Simulation summary

## HgCdMgO$_3$ in Cm
r²SCAN results
volume: 15 Å³/atom

## Ir$_3$WO$_8$ in Cmmm
WC results
density of states within about 0.4 eV of the Fermi level: 0.440 states/eV per atom

## A15 IrNb$_3$, neutral antisite Nb on the Ir sublattice, 32-atom cell, Nb-rich
SCAN results
remark: doubtful: it includes the strain energy of another functional's geometry
defect formation energy: 0.3 eV

## (110)-oriented zinc-blende cadmium(II) oxide surface, 3.6 Å film
PBEsol results
surface energy: 0.7 J/m2
lab value: CdO (Fm-3m): mean surface energy = 0.5 J/m² (rough surface enthalpy from heat of dissolution of powder, heat of solution calorimetry)

## (010)-oriented lithium tantalate surface in Cmcm, 3.8 Å film
PBEsol results
work function: 5.5 eV

## Sn$_2$S$_3$Se in P3m1
PBE+D3(BJ) results
lattice constant a: 3.714 Å
lattice constant c: 11.78 Å

## (100)-oriented In$_5$As$_3$Sb$_2$ surface in I-4m2, 4.4 Å film
LDA results
calculated band gap: 0.9 eV
lab value: InAs0.6Sb0.4 (random alloy without CuPt ordering, F-43m): band gap = 0.12 eV (film, 13 K, photoluminescence)

## Zn$_5$MgO$_6$ in Cm
PBE results
lattice constant a: 17.04 Å
lattice constant b: 3.288 Å
lattice constant c: 5.272 Å

## PtPd$_5$La$_9$ in P1
r²SCAN results
energy of formation: -0.8 eV/atom

## TaBiSe$_4$ in P2/m, sheet, 1 layer
LDA results
density of states within about 0.2 eV of the Fermi level: 0.185 states/eV per atom

## Li8TiO6 in P63cm, neutral F interstitial, 30-atom cell
PBE results
net spin moment of the cell: 1 μB
largest spin moment on one atom: 0.315 μB

## GeBiSbTe4 in R3m, sheet, 1 layer
rVV10 results
energy of formation: -0.1 eV/atom

## Sc$_2$BiSbSe$_2$Te$_4$, sheet
PBE results
mean distance to the nearest neighbour: 2.886 Å
height between the outermost atoms: 7.074 Å
lattice constant a: 4.134 Å
lattice constant b: 7.261 Å
mean distance from Sb to its 6 nearest neighbours: 3.010 Å
mean distance from Sc to its 6 nearest neighbours: 2.901 Å

## scandium aluminate in R-3, neutral vacancy on the Sc sublattice, 40-atom cell, from the pure elements
MACE-MPA-0 (machine-learned potential) results
defect formation energy: 11.5 eV

## magnesia, (001) film, about 8 Å thick, with Ni for the outermost Mg
r2SCAN+rVV10 results
ionization energy: 4.4 eV

## (001)-oriented rock-salt scandium mononitride surface in Fm-3m, 4.5 Å film
PBEsol results
electron affinity: 3.0 eV

## MoW$_2$Si$_4$Ge$_2$ in C2, Al atom occupying a Si lattice site (next to 2 Ge, 3 Mo, 3 Si and 2 W), 1 in 12
PBE results
calculated gap between filled and empty levels: 0.000 eV

## AlN, (110) film, about 11 Å thick, with B for the outermost Al
PBEsol results
ionization energy: 6.5 eV

## rock-salt zinc(II) oxide
PBEsol results
mean electronic relative permittivity: 5.426
long-wavelength refractive index (mean over directions): 2.329
birefringence (extraordinary less ordinary index): 0.000
lab value: ZnO (hexagonal, P63mc): size of the birefringence = 0.016 (at 589 nm); ZnO (wurtzite, P63mc): electronic permittivity = 3.75; ZnO (zincite, P63mc): refractive index = 2.013 (at 589 nm)

## Au in Fm-3m, (111) surface, 14.2 Å film
PBE+D4 results
remark: doubtful: it includes the strain energy of another functional's geometry
surface energy: 1.3 J/m2
lab value: Au (fcc, Fm-3m): mean surface energy = 1.4 J/m² (solid surface tension)

## AlGaAu in R-3m, Pt atom occupying an Au lattice site, 1 in 8
PBEsol results
remark: doubtful
lattice constant c: 20.87 Å

## zirconium oxide, (100) film, about 8 Å thick, with S for the outermost O
PBEsol results
mean distance to the nearest neighbour: 2.123 Å
height between the outermost atoms: 8.389 Å
distance from a replaced site to the nearest atom of the rest of the film: 2.419 Å

## NbVN2 in P3m1
PBE results
remark: doubtful: it includes the strain energy of another functional's geometry
energy of formation: -1.0 eV/atom

## MnNi in R-3m
PBEsol results
remark: doubtful
density of states within about 0.2 eV of the Fermi level: 1.649 states/eV per atom
mean Fermi velocity: 2.811 10⁵ m/s